EuAgSb (P63/mmc): calculated and measured properties

Poisson's ratio
- calculated, r2SCAN+rVV10: 0.24
- lab: 0.24 (polycrystal, from ultrasonic longitudinal and shear sound speeds)

Transverse speed of sound
- calculated, r2SCAN+rVV10: 2.02 km/s
- lab: 2 km/s (hexagonal, Ag site fully occupied, ceramic, ultrasonic pulse receiver)

Shear modulus
- calculated, r2SCAN+rVV10: 32.8 GPa
- calculated, DFT (r2SCAN): 30.6 GPa
- lab: 30.4 GPa (hexagonal, Ag site fully occupied, ceramic, ultrasonic sound velocities)